First-principles data

Q: What does r2SCAN give for Ba5As2OTe [P4/mmm, tetragonal]?
A: The average volume per atom is 36.3 Å3/atom.

Task: estimate the PET-MAD-S 1.6 (machine-learned potential) result for ordered Mg0.25Cd0.75S0.5Se0.5 [R3m, rhombohedral] (+3% biaxial strain parallel to (0001)).
Answer: average volume per atom 21.7 Å3/atom

Task: estimate the EAM (force field) result for PtAg [R-3m, rhombohedral] (+1% biaxial strain parallel to (0001)).
Answer: average volume per atom 15.8 Å3/atom

Q: What does r2SCAN give for Ag2CdSiSe3Te [Cm] (at 1.5 GPa)?
A: The average volume per atom is 26.2 Å3/atom.

Q: What does optPBE-vdW give for C10H16N4O4 [P21/c] (at 3 GPa)?
A: The average volume per atom is 8.4 Å3/atom.
When C10H16N4O4 (P21/c) at ambient pressure is measured, the volume is 9.47 Å³/atom (100 K, diffraction).

Task: estimate the MACE-MPA-0 (machine-learned potential) result for Cs2LiYI6 [Fm-3m, cubic] (+1% uniaxial strain parallel to [110]).
Answer: average volume per atom 44.7 Å3/atom

Task: estimate the PBEsol result for TiFeCoSi [F-43m, cubic].
Answer: average volume per atom 11.3 Å3/atom

Task: estimate the PBEsol result for In2AlSb3 [Fmmm, orthorhombic].
Answer: average volume per atom 26.1 Å3/atom

Task: estimate the MS2 result for Sn3As4 [P-43m, cubic] (P = 1 GPa).
Answer: average volume per atom 26.6 Å3/atom

Task: estimate the PET-OMAD-S+D3(BJ) (machine-learned potential) result for ZrPt2S6 [C2/m] (remark: doubtful: it relaxed to a cell whose proportions differ from the given one's by over 8%).
Answer: average volume per atom 17.7 Å3/atom

Q: What does r2SCAN+rVV10 give for ordered Ge0.5Si0.5C [R3m, rhombohedral]?
A: The average volume per atom is 12.1 Å3/atom.

Q: What does HSE06 give for AgTeS2 [Pmn21] (+2% biaxial strain in the (010) plane)?
A: The average volume per atom is 25.8 Å3/atom.

Task: estimate the SCAN+rVV10 result for AgScInAl [Pmmm, orthorhombic] (+1.5% uniaxial strain parallel to [010]).
Answer: average volume per atom 19.1 Å3/atom

Q: What does PBEsol give for lanthanum ferrite [P4/mbm, tetragonal] (remark: doubtful)?
A: The average volume per atom is 11.1 Å3/atom.
In experiments on LaFeO3 (Pnma), the volume is 12.10 Å³/atom (50 K, diffraction).

Q: What does PBEsol give for Sr2HfRuO6 [C2/m] (at 10 GPa)?
A: The average volume per atom is 12.1 Å3/atom.

Q: What does r2SCAN give for ZrPtS4 [I41md]?
A: The average volume per atom is 20.8 Å3/atom.

Task: estimate the PET-MAD-S 1.6 (machine-learned potential) result for Ni2Se3 [R-3].
Answer: average volume per atom 17.4 Å3/atom

Q: What does MACE-MPA-0 (machine-learned potential) give for Zr4AgC2Bi [P-6m2, hexagonal]?
A: The average volume per atom is 18.2 Å3/atom.

Task: estimate the r2SCAN result for CoNiSi [Pnma, orthorhombic] (P = 20 GPa).
Answer: average volume per atom 9.7 Å3/atom

Task: estimate the rVV10 result for C14H10 [P21] (at 1 GPa).
Answer: average volume per atom 8.9 Å3/atom
In experiments on C14H10 (P21) at ambient pressure, the volume is 10.09 Å³/atom (diffraction).

Q: What does PBEsol give for HfCo2NiSi5 [P3m1] (+1.6% uniaxial strain along [0001])?
A: The average volume per atom is 13.8 Å3/atom.

Task: estimate the r2SCAN result for Nb3Ru5Ir4 [Pmmm, orthorhombic].
Answer: average volume per atom 14.6 Å3/atom

Task: estimate the LDA result for SnS [Pm-3m].
Answer: average volume per atom 20.4 Å3/atom
As measured, SnS (Pnma) has a volume of 24.19 Å³/atom (diffraction).

Q: What does r2SCAN give for Pb2ZrO4 [I4/mmm]?
A: The average volume per atom is 15.8 Å3/atom.